Compound  Space group  System  experiment  Theory  Remark  Formation energy per atom [eV per atom]
Zr2BAs  Cmcm  -  -  DFT-PBEsol  -  -0.84
IrCu8  I4/mmm  -  -  SevenNet-l3i5 (machine-learned potential)  -  0.08
CdBiI  P21/m  -  -  rVV10  -  -0.43
double perovskite Sr2AlTaO6  -  -  -  RPA@r2SCAN  -  -3.39
ZrIr3Ge2Si2  Pm  -  -  AM05  doubtful: it includes the strain energy of another functional's geometry  -0.44
UPtGe  P-62m  -  -  DFT-HSE06  doubtful: it includes the strain energy of another functional's geometry  -0.96
Cs2KRuC6N6  Fm-3m  -  -  SCAN+rVV10  doubtful: it includes the strain energy of another functional's geometry  -0.17
Mn2CrSe6  C2/m  -  -  r2SCAN+rVV10  doubtful: it includes the strain energy of another functional's geometry  -0.68
Na3TaSe4  I-42m  -  -  SCAN+rVV10  doubtful: it includes the strain energy of another functional's geometry  -1.06
ordered Sn0.5Ge0.5S0.25Se0.25Te0.5  R3m  -  -  PET-OMat-S (machine-learned potential)  -  -0.24
Sr2Ga2O5  Immm  -  -  DFT-r2SCAN  -  -2.33
In7NP6  I-4m2  -  -  DFT-r2SCAN  -  -0.27
CsMnFeO6  P-31m  -  -  DFT-r2SCAN  not the ground state  -1.33
Ag9Al5Ga  R3  -  -  BEEF-vdW  doubtful: it includes the strain energy of another functional's geometry  0.05
Au7Ni  I4/mmm  -  -  DFT-PBEsol  -  0.03
WHf2SSe5  Cm  -  -  DFT (LDA)  doubtful: it includes the strain energy of another functional's geometry  -1.00
Y3Au2Cd3  P-62m  -  -  PET-OMat-S (machine-learned potential)  -  -0.62
Hg4BeSe2Te3  R3m  -  -  GAM  -  0.08
AgInSe2  Amm2  -  AgInSe2 (I-42d): formation enthalpy -241.8 kJ/mol  DFT-r2SCAN  -  -0.45
Ni8Cd  I4/mmm  -  -  MACE-MPA-0 (machine-learned potential)  -  0.07
MnNi5Zn6  Immm  -  -  rMS-RPBEl  doubtful: it includes the strain energy of another functional's geometry  -0.21
NbMoO5  P4/nmm  -  -  DFT-r2SCAN  -  -2.47
UPtIn  P-62m  -  -  DFT-PBEsol  -  -0.36
LaIr2Zn2  I4/mmm  -  -  DFT-r2SCAN  -  -0.45
Si3Ge2Sn  I-4m2  -  -  LAK  doubtful: it includes the strain energy of another functional's geometry  0.11
BiTe  P6_3/mmc  -  BiTe (P-3m1): formation enthalpy -34 kJ/mol, or -0.1762 eV/atom (298 K, EMF of concentration cells)  PET-OMAD-S (machine-learned potential)  -  -0.07
PbIBr2  C2/m  -  -  rev-vdW-DF2  -  -0.57
AsFBr2  Cm  -  -  r2SCAN+D3(BJ)  -  -1.18
HfZrVS6  Cm  spins ferromagnetic  -  r2SCAN+D3(BJ)  -  -1.57
Lu2ScCuO6  P-1  -  -  DFT-PBEsol  -  -2.86
CdSnHg4Zn2Te8  Cm  -  -  DFT-PBEsol  -  -0.19
KTlBa2Br6  R3  -  -  PET-OMAD-S (machine-learned potential)  -  -1.90